DFT results

## USi in Cmcm, no spin
r²SCAN results
formation energy: -0.07 eV/atom
measured: USi (I4/mmm): formation enthalpy = -80.33 kJ/mol, or -0.4163 eV/atom (direct-reaction calorimetry)

## cubic LiScPtSn in No. 216
PBE results
formation energy: -0.92 eV/atom

## LuMoI2Cl4 in Pmma
r2SCAN+U results
formation energy: -1.60 eV/atom

## CsPdSn4 in I4/mcm
r²SCAN results
formation energy: -0.26 eV/atom

## CaBeSiO4 in P-1
r²SCAN results
formation energy: -3.19 eV/atom

## monoclinic CaBeVN$_3$ in No. 9
r²SCAN results
formation energy: -1.23 eV/atom

## trigonal YScNb$_2$N$_4$ in No. 164
r²SCAN results
formation energy: -1.75 eV/atom

## tetragonal Cs$_4$TeCl$_2$ in No. 123
r2SCAN+rVV10 results
formation energy: -1.83 eV/atom

## tetragonal CsIn$_4$Br$_5$ in No. 79
r2SCAN+rVV10 results
formation energy: -0.93 eV/atom

## orthorhombic NbCuBe$_4$ in No. 65
r²SCAN results
formation energy: -0.17 eV/atom

## monoclinic Cs$_3$Zn$_4$Sb$_5$O$_{18}$ in No. 5
r2SCAN+rVV10 results
formation energy: -1.69 eV/atom

## orthorhombic VGeSi in No. 62
PBE results
formation energy: -0.24 eV/atom